DFT results

Within r2SCAN+rVV10, TiSI (Pmmn) is found to have a largest atomic moment of 0.50 μB, a magnetisation of 0.00 T, a size of the spin polarisation at Fermi level of 0.0 % and a lead of parallel spins over the best other order of -8 meV per magnetic atom.

MnFeSe2 (No. 8) was studied in r2SCAN+rVV10, where its volume equals 23.3 Å³ per atom.

CsMoF4 (No. 123) was studied in r2SCAN+U, where its largest atomic moment equals 1.70 μB, its magnetisation equals 0.00 T and its lead of parallel spins over the best other order equals -55 meV per magnetic atom.

K6OI2 (No. 225) was studied in r2SCAN+rVV10, where its volume equals 39.0 Å³ per atom.

Mn2FeNbO6 (No. 146) was studied in DFT-r2SCAN, where its density equals 5.33 g/cm³ and its cohesive energy equals 5.69 eV/atom.

BaFe4O7 (No. 1) was studied in r2SCAN+U, where its formation energy equals -1.85 eV per atom.

TlFe4S4 (No. 139) was studied in r2SCAN+rVV10, where its largest atomic moment equals 2.77 μB, its magnetisation equals 0.00 T, its size of the spin polarisation at Fermi level equals 0.0 % and its lead of parallel spins over the best other order equals -155 meV per magnetic atom.

Within r2SCAN+rVV10, Hg3AlO2F6 (No. 166) is found to have a net magnetic moment of 0.00 μB per atom.

CsCuHg2Te3 (No. 131) was studied in r2SCAN+rVV10, where its density equals 6.78 g/cm³, its cohesive energy equals 2.38 eV/atom and its states at Fermi level equals 0.004 per eV per atom.

Within DFT-r2SCAN, MgCuAu8 (No. 83) is found to have a shear modulus of 24 GPa and a Young's modulus of 68 GPa.

YbSbO4 (No. 13) was studied in DFT-r2SCAN, where its formation energy equals -2.41 eV per atom.

CsCo2S2 (No. 139) (double counting: fixed, kelvin: 600) was studied in PBEsol+DMFT at 600 K with a fixed double counting, paramagnetic, where its paramagnet's gap by DMFT equals 0.0 eV, its mass enhancement by DMFT equals 3.3, its electronic heat capacity coefficient γ by DMFT, per formula unit equals 56.5 mJ/(mol K²), its paramagnet's largest lasting local moment along one axis by DMFT equals 1.4 μB and its largest instantaneous local moment along one axis by DMFT equals 1.87 μB.

PtS (P42/mmc) was studied in DFT-r2SCAN, where its calculated least direct gap equals 0.79 eV. In the lab, it shows an optical gap of 0.8 eV (300 K, direct).

Within diffusion Monte Carlo on cohesion (with LDA's fixed nodes), As2Se2S (P21/m) is found to have a cohesive energy by diffusion Monte Carlo of 2.78 eV per atom.

SbONCl8 (P1) was studied in r2SCAN+D4, where its volume equals 27.5 Å³ per atom. Measurements on SbONCl8 (P21/c) find a volume of 27.21 Å³/atom (diffraction).

Within r2SCAN0, HeCs2SiF6 (No. 164) is found to have a formation energy of -3.12 eV per atom.

Within r2SCAN+U, LiCrO2 (Cmc21) is found to have a net magnetic moment of 0.00 μB per atom.

Within a Pourbaix diagram (r2SCAN+rVV10, with tabulated energies of ions and oxides), Pb3Nb4O13 (No. 160) is found to have a largest share of its atoms other than O and H that dissolve or leave as gas from pH 5 to 9 and from 0.6 to 1 V of 14 %, a volume of the solids with oxygen that it turns into where it is least stable from pH 5 to 9 and from 0.6 to 1 V, over its own of 0.8, a largest driving force to decompose in water from pH 5 to 9 and from 0.6 to 1 V of 0.03 eV per atom and a log10 of its highest solubility in mol/kg from pH 5 to 9 and from 0.6 to 1 V of -1.8.

Within DD-r2SCANH with spin-orbit coupling, Cs3YF6 (No. 2) is found to have a calculated band gap of 11.38 eV.

Within r2SCAN+U, Ca2CrSbO6 (P-31c) is found to have a density of 4.54 g/cm³ and an energy above competing phases of 73 meV/atom.

Within an independent-particle absorption spectrum (r2SCAN, shifted to G0W0's gap), Na3Nb3O6(BO3)2 (No. 9) (gap: G0W0, wavelength: 589, thickness: 500) is found to have a calculated height of the onset of absorption above the band gap of 0.09 eV, a refractive index at 589 nm of 1.97 and a birefringence at 589 nm of 0.015.

RbFeSBr2 (No. 57) was studied in r2SCAN+rVV10, where its largest atomic moment equals 3.44 μB, its magnetisation equals 0.00 T and its lead of parallel spins over the best other order equals -404 meV per magnetic atom.

Fe3TaO6 (No. 1) was studied in r2SCAN+U, where its net magnetic moment equals 0.50 μB per atom.

Within DFT-r2SCAN, Au2Al (No. 62) is found to have a density of 14.14 g/cm³, a cohesive energy of 3.80 eV/atom and a states at Fermi level of 0.20 per eV per atom.

Within DFT-PBE, zircon-type SmCrO4 (remark: 4f moments left out) is found to have a largest atomic moment of 0.74 μB, a magnetisation of 0.14 T, a size of the spin polarisation at Fermi level of 100 % and a lead of parallel spins over the best other order of 9 meV per magnetic atom.

Within DFT-r2SCAN, UTa3C2N2 (P-6m2) is found to have a net magnetic moment of 0.00 μB per atom.

TlRhF3 (No. 221) was studied in DFT-r2SCAN, where its net magnetic moment equals 0.20 μB per atom.

Within DFT-HSE06, Cs4SrS3 (No. 36) is found to have a calculated least direct gap of 3.21 eV.

Gd8C3S6 (No. 162) was studied in DFT-PBE, where its volume equals 21.6 Å³ per atom.

Within DFT-r2SCAN, ScMg2Si2 (No. 123) is found to have a volume of 19.0 Å³ per atom.

LiCuGe (P-4m2) was studied in DFT-r2SCAN, where its density equals 5.65 g/cm³, its energy above competing phases equals 17 meV/atom, its cohesive energy equals 3.34 eV/atom and its states at Fermi level equals 0.24 per eV per atom.

Within r2SCAN linear response, alpha″-Fe8N (transition: Curie) is found to have a Curie-Weiss temperature by linear response of 2301 K, a magnon bandwidth by linear response of 891 meV and a spin-wave stiffness by linear response of 442 meV Å².